DFT results

With r²SCAN+rVV10, we obtain for Co2AlGe2 (P-4c2) a max. atomic moment of 0.60 μ_B, a magnetisation μ0M of 0.17 T, a Fermi-level spin polarization magnitude of 93 % and an energy gain of the FM state over the most stable alternative spin configuration of 26 meV per magnetic atom.
With r²SCAN+U, we obtain for ZnNi2SeO6 (Cm) a max. atomic moment of 1.67 μ_B, a magnetisation μ0M of 0.00 T and an energy gain of the FM state over the most stable alternative spin configuration of -6.8 meV per magnetic atom.
Calculations on Y2CrO5 (Pnma) with DFT (r2SCAN) yield a max. atomic moment of 1.54 μ_B, a magnetisation μ0M of 0.00 T and an energy gain of the FM state over the most stable alternative spin configuration of -1 meV per magnetic atom.
With r²SCAN+U, we obtain for CoFeO3 (Pnma) a max. atomic moment of 3.92 μ_B, a magnetisation μ0M of 0.00 T and an energy gain of the FM state over the most stable alternative spin configuration of -92 meV per magnetic atom.
Calculations on K3MoO4 (P21/c) with r²SCAN+U (remark: the magnetic order is undecided) yield a max. atomic moment of 0.39 μ_B, a magnetisation μ0M of 0.08 T and an energy gain of the FM state over the most stable alternative spin configuration of 0.0 meV per magnetic atom.
Calculations on ThOBr (P4/nmm) with r²SCAN+rVV10 yield a max. atomic moment of 0.24 μ_B, a magnetisation μ0M of 0.14 T, a Fermi-level spin polarization magnitude of 61 % and an energy gain of the FM state over the most stable alternative spin configuration of 6 meV per magnetic atom.
With r²SCAN+U, we obtain for CaUF6 (P31m) (remark: the magnetic order is undecided) a max. atomic moment of 1.65 μ_B, a magnetisation μ0M of 0.23 T and an energy gain of the FM state over the most stable alternative spin configuration of 0.0 meV per magnetic atom.
With r²SCAN+U, we obtain for AlV3O6F2 (Cm) (remark: the magnetic order is undecided) a max. atomic moment of 1.18 μ_B, a magnetisation μ0M of 0.34 T, a Fermi-level spin polarization magnitude of 100 % and an energy gain of the FM state over the most stable alternative spin configuration of 0.0 meV per magnetic atom.
Calculations on Al2WN3 (P3m1) with DFT (r2SCAN) (remark: the magnetic order is undecided) yield a max. atomic moment of 0.47 μ_B, a magnetisation μ0M of 0.00 T, a Fermi-level spin polarization magnitude of 0.00 % and an energy gain of the FM state over the most stable alternative spin configuration of -2 meV per magnetic atom.
With r²SCAN+U, we obtain for MgMnTeO6 (P312) a max. atomic moment of 2.59 μ_B, a magnetisation μ0M of 0.00 T and an energy gain of the FM state over the most stable alternative spin configuration of -3 meV per magnetic atom.
Calculations on NbWC2 (Pmm2) with DFT (r2SCAN) (remark: the magnetic order is undecided) yield a max. atomic moment of 0.07 μ_B, a magnetisation μ0M of 0.08 T, a Fermi-level spin polarization magnitude of 15 % and an energy gain of the FM state over the most stable alternative spin configuration of 1.3 meV per magnetic atom.
With DFT (r2SCAN), we obtain for CrTaO4 (P2/c) a max. atomic moment of 2.42 μ_B, a magnetisation μ0M of 0.00 T and an energy gain of the FM state over the most stable alternative spin configuration of -3 meV per magnetic atom.
With DFT (r2SCAN), we obtain for Nb6PtGe (Pm-3) (remark: the magnetic order is undecided) a max. atomic moment of 0.14 μ_B, a magnetisation μ0M of 0.12 T, a Fermi-level spin polarization magnitude of 14 % and an energy gain of the FM state over the most stable alternative spin configuration of 3 meV per magnetic atom.
With DFT (r2SCAN), we obtain for LaPtRh2O6 (Cmmm) (remark: the magnetic order is undecided) a max. atomic moment of 0.10 μ_B, a magnetisation μ0M of 0.05 T, a Fermi-level spin polarization magnitude of 40 % and an energy gain of the FM state over the most stable alternative spin configuration of 2.3 meV per magnetic atom.
Calculations on TiWCl6 (P-31m) with r²SCAN+U+rVV10 yield a max. atomic moment of 1.84 μ_B and a magnetisation μ0M of 0.12 T.
With DFT (r2SCAN), we obtain for NaMnTe2 (Pc) a max. atomic moment of 4.22 μ_B, a magnetisation μ0M of 0.00 T, a Fermi-level spin polarization magnitude of 0.00 % and an energy gain of the FM state over the most stable alternative spin configuration of -9 meV per magnetic atom.
Calculations on Ag2CuO4 (P21/c) with hybrid DFT (HSE06) yield a max. atomic moment of 0.71 μ_B and a magnetisation μ0M of 0.00 T.
With DFT (r2SCAN), we obtain for Mg7Co4CuH24 (R3m) a max. atomic moment of 0.85 μ_B, a magnetisation μ0M of 0.00 T and a Fermi-level spin polarization magnitude of 0.00 %.
Calculations on ScMnNi2 (P4/mmm) with DFT (r2SCAN) yield a max. atomic moment of 3.79 μ_B, a magnetisation μ0M of 0.92 T, a Fermi-level spin polarization magnitude of 57 % and an energy gain of the FM state over the most stable alternative spin configuration of 18 meV per magnetic atom.
With r²SCAN+U, we obtain for Cu2Ti2SnO8 (C2/m) a max. atomic moment of 0.71 μ_B, a magnetisation μ0M of 0.00 T and an energy gain of the FM state over the most stable alternative spin configuration of -6 meV per magnetic atom.
Calculations on CCTO (CaCu3Ti4O12) with r²SCAN+U yield a max. atomic moment of 0.69 μ_B, a magnetisation μ0M of 0.00 T and an energy gain of the FM state over the most stable alternative spin configuration of -3 meV per magnetic atom. As measured, CaCu3Ti4O12 (Im-3) has an ordered moment of 0.796 μB (for Cu, at 2 K, by neutron diffraction, on a single crystal).
Calculations on HoScGa (Pnma) with DFT (r2SCAN) (remark: 4f moments left out) yield a max. atomic moment of 0.28 μ_B, a magnetisation μ0M of 0.18 T, a Fermi-level spin polarization magnitude of 72 % and an energy gain of the FM state over the most stable alternative spin configuration of 32 meV per magnetic atom.
Calculations on Ca6Ta7N14 (P63/m) with DFT (r2SCAN) yield a max. atomic moment of 0.24 μ_B, a magnetisation μ0M of 0.00 T, a Fermi-level spin polarization magnitude of 0.00 % and an energy gain of the FM state over the most stable alternative spin configuration of -16 meV per magnetic atom.
With r²SCAN+U, we obtain for Mn2V3F10 (C2/m) a max. atomic moment of 4.25 μ_B, a magnetisation μ0M of 0.06 T and an energy gain of the FM state over the most stable alternative spin configuration of -3.7 meV per magnetic atom.